We ran r²SCAN on Rh substituting for Ir in IrSn2 (Fm-3m) (1 in 8) and found that its electronic density of states near the Fermi level (within about 0.4 eV) is 0.404 states/eV per atom.
We ran GGA-PBEsol on a gold dopant on a palladium site in tetragonal LaPdGa2Al4 (P4/mmm, no. 123) (1 in 4) and found that its substitution energy is 0.88 eV.
When a (110) slab of tetragonal Rh4Pt5Zn (P4/mmm, no. 123) (7.7 Å film) is calculated with HSE, the calculated bandgap energy is 0.00 eV.
We ran PET-OMat-S (machine-learned potential) on hexagonal SrCuAs (P-6m2, no. 187) and found that its G_Hill is 36.79 GPa, its Young's modulus (Voigt–Reuss–Hill average) is 90.16 GPa, its elastic stiffness coefficient c11 is 128.4 GPa, its elastic stiffness coefficient c12 is 30.68 GPa, its elastic stiffness coefficient c13 is 24.93 GPa and its elastic stiffness coefficient c33 is 85.19 GPa.
When orthorhombic Ba2Ir3AgSn4 (C222, no. 21) is calculated with r²SCAN, the lattice parameter a is 6.685 angstrom, the unit-cell parameter b is 6.694 angstrom and the c-axis lattice parameter is 10.75 angstrom.
When a (110) slab of tetragonal Hf5In3 (P4/mmm, no. 123) (10.9 Å film) is calculated with GGA-PBEsol, the electronic density of states near the Fermi level (within about 0.2 eV) is 1.026 states/eV per atom.
When hexagonal ZrFeSb (P63mc, no. 186) is calculated with PET-OMat-S (machine-learned potential), the bulk modulus B is 121 GPa.
When a (101) slab of tetragonal LaYAu4 (P4/mmm, no. 123) (10.4 Å film) is calculated with HSE, the electronic density of states near the Fermi level (within about 0.2 eV) is 0.416 states/eV per atom.
When a (010) slab of monoclinic PdNiSn (P21/m, no. 11) (9.4 Å film) is calculated with r²SCAN, the surface formation energy is 1.44 J/m2.
When a rhenium dopant on a tungsten site (site 1 of 2) in tetragonal TaW4Si10 (I4/mmm, no. 139) (25% Re) is calculated with HISS, the electronic density of states near the Fermi level (within about 0.4 eV) is 0.147 states/eV per atom.
We ran optB86b-vdW on Br substituting for N in InN (F-43m) (1 in 16) (remark: doubtful: the moment doesn't fit the electron count, so bands are partly filled on this k-mesh) and found that its M_tot per cell is 0.590 μ_B and its largest atomic spin magnetic moment is 0.019 μ_B.
We ran HISS on orthorhombic ordered IrAl0.5Ga0.5O4 (Imm2, no. 44) and found that its ΔH_mix relative to IrGaO4 (I41md) and IrAlO4 (I41md) is 2.014 meV per atom.
When a chromium dopant on a silicon site in trigonal Fe2Si (P-3m1, no. 164) (1 in 12) is calculated with OFR2 (remark: doubtful), the electronic density of states near the Fermi level (within about 0.4 eV) is 0.613 states/eV per atom, the spin polarisation near the Fermi level is 27.11 %, the M_tot per cell is 22.48 μ_B and the largest atomic spin magnetic moment is 2.551 μ_B.
We ran r2SCAN+D3(BJ)-ATM on a sheet of SnBiSbTe4 and found that its electron affinity is 4.25 eV.
When an aluminum dopant on a zinc site in tetragonal ordered Mg0.5Zn0.5O (P4/nmm, no. 129) (1 in 8) is calculated with HSE, the calculated largest energy gap near the Fermi level is 3.380 eV and the calculated gap between the highest occupied and lowest unoccupied levels is 0.000 eV. Measurements on Mg0.5Zn0.5O (alloy) find a band gap of 4.5 eV (film, metastable solid solution).
We ran HSE12 on a scandium dopant on a niobium site in hexagonal Nb3Te4 (P63/m, no. 176) (16.7% Sc) and found that its electronic density of states near the Fermi level (within about 0.4 eV) is 0.251 states/eV per atom.
When an yttrium dopant on a platinum site in A15 Ti3Pt (12.5% Y) is calculated with HSEsol, the electronic density of states near the Fermi level (within about 0.4 eV) is 0.746 states/eV per atom.
We ran G0W0+BSE on a free-standing 2D crystal of rhombohedral CoI3 (R-3, no. 148) (1 layer) and found that its binding energy Eb of the lowest-energy direct exciton is 0.977 eV and its excitation energy of the lowest-lying bright excitonic state is 2.169 eV.
We ran PET-MAD-S 1.6 (machine-learned potential) on orthorhombic Ir3RhAl12 (Imm2, no. 44) and found that its speed of sound (shear waves, polycrystal) is 3.023 km/s and its ΘD (elastic) is 405.1 K.
When a magnesium dopant on a manganese site in Cu3Au-type MnNi3 (25% Mg) is calculated with PBEsol+DMFT, the largest screened d-shell local moment in the paramagnetic phase is 3.291 μ_B and the largest instantaneous d-electron local moment is 3.507 μ_B.
We ran WC on Ag substituting for Ru in RuO2 (P42/mnm) (1 in 8) and found that its electronic density of states near the Fermi level (within about 0.4 eV) is 0.552 states/eV per atom.
When tetragonal HfZr2AuN (P4/mmm, no. 123) is calculated with HSE, the speed of sound (shear waves, polycrystal) is 2.968 km/s and the ΘD (elastic) is 380.4 K.
When antiferrodistortive SrTiO3 is calculated with HISS, the calculated largest energy gap near the Fermi level is 4.101 eV and the calculated gap between the highest occupied and lowest unoccupied levels is 4.101 eV. As measured, SrTiO3 (I4/mcm) has a band gap of 3.22 eV (perovskite, single crystal, 8 K, photoluminescence).
We ran HISS+SOC on a (100) slab of tetragonal HfPd2Cu (I4/mmm, no. 139) (7.9 Å film) (remark: doubtful: it includes the strain energy of another functional's geometry) and found that its surface formation energy is 2.04 J/m2.